{"compound": "iron disilicide (FeSi2)", "space_group": "Cmce", "method": "revTPSS", "cell length a [angstrom]": 9.729, "b [angstrom]": 7.701, "lattice parameter c [angstrom]": 7.734, "measured": "a = 9.877, b = 7.8, c = 7.832 Å (300 K, neutron powder diffraction, on the paper's own axes)"}
{"compound": "HfAu3", "space_group": "Pmmn", "method": "vdW-DF2", "cell length a [angstrom]": 4.997, "b [angstrom]": 6.388, "lattice parameter c [angstrom]": 5.096}
{"compound": "β-Ag8SnSe6", "method": "r²SCAN+rVV10", "remark": "it relaxed far from the starting structure", "cell length a [angstrom]": 7.978, "b [angstrom]": 7.766, "lattice parameter c [angstrom]": 10.927, "measured": "a = 11.07 Å (β', 298 K, on the paper's own axes)"}
{"compound": "titanium dibromide (TiBr2)", "space_group": "P-3m1", "method": "rev-vdW-DF2", "cell length a [angstrom]": 3.608, "lattice parameter c [angstrom]": 6.490, "measured": "a = 3.629, c = 6.492 Å (CdI2 type)"}
{"compound": "Cs2W3O9(TeO3)", "space_group": "P63", "method": "r²SCAN", "cell length a [angstrom]": 7.337, "lattice parameter c [angstrom]": 12.553, "measured": "a = 7.328, c = 12.408 Å (296 K, diffraction)"}
{"compound": "3R-LaCuO2", "method": "PBE0", "cell length a [angstrom]": 3.835, "lattice parameter c [angstrom]": 17.029, "measured": "a = 3.83, c = 17.1 Å (diffraction)"}
{"compound": "Rb2CuVS4", "space_group": "Fddd", "method": "r²SCANh", "cell length a [angstrom]": 5.434, "b [angstrom]": 13.430, "lattice parameter c [angstrom]": 23.561, "measured": "a = 5.448, b = 13.31, c = 23.431 Å (X-ray diffraction, on the paper's own axes)"}
{"compound": "calcite-type iron carbonate", "method": "rev-vdW-DF2", "cell length a [angstrom]": 4.689, "lattice parameter c [angstrom]": 15.131, "measured": "a = 4.68, c = 15.26 Å (siderite)"}
{"compound": "Sc5Pb3", "space_group": "P63/mcm", "method": "AM05", "cell length a [angstrom]": 8.456, "lattice parameter c [angstrom]": 6.104, "measured": "a = 8.467, c = 6.158 Å (diffraction)"}
{"compound": "ytterbium hexaboride (YbB6)", "space_group": "Pm-3m", "method": "LDA", "cell length a [angstrom]": 4.058, "measured": "a = 4.14 Å (cubic)"}
{"compound": "1T-titanium diselenide", "method": "vdW-DF3-opt2", "cell length a [angstrom]": 3.511, "lattice parameter c [angstrom]": 5.966, "measured": "a = 3.54, c = 6.01 Å (1T)"}
{"compound": "manganese phosphorus trisulfide (MnPS3)", "space_group": "C2/m", "method": "revTPSS", "remark": "it relaxed far from the starting structure", "cell length a [angstrom]": 6.026, "b [angstrom]": 10.437, "lattice parameter c [angstrom]": 8.403, "β angle [deg]": 105.39, "measured": "a = 6.083, b = 10.534, c = 6.801 Å (powder XRD refinement, on the paper's own axes)"}
{"compound": "CeRu4P12", "space_group": "Im-3", "method": "optB86b-vdW", "cell length a [angstrom]": 8.069, "measured": "a = 8.042 Å (polycrystal, X-ray diffraction)"}
{"compound": "Ru2TiGe", "space_group": "Fm-3m", "method": "PBE0", "cell length a [angstrom]": 6.014, "measured": "a = 6.034 Å (polycrystal, 300 K, powder X-ray diffraction)"}
{"compound": "NaBaP3O9", "space_group": "P212121", "method": "HSE06+D3", "cell length a [angstrom]": 5.703, "b [angstrom]": 11.002, "lattice parameter c [angstrom]": 12.187, "measured": "a = 5.785, b = 11.055, c = 12.278 Å (diffraction, on the paper's own axes)"}
{"compound": "CeCoIn5", "space_group": "P4/mmm", "method": "PBE", "cell length a [angstrom]": 4.643, "lattice parameter c [angstrom]": 7.562, "measured": "a = 4.613, c = 7.551 Å (time-of-flight neutron powder diffraction)"}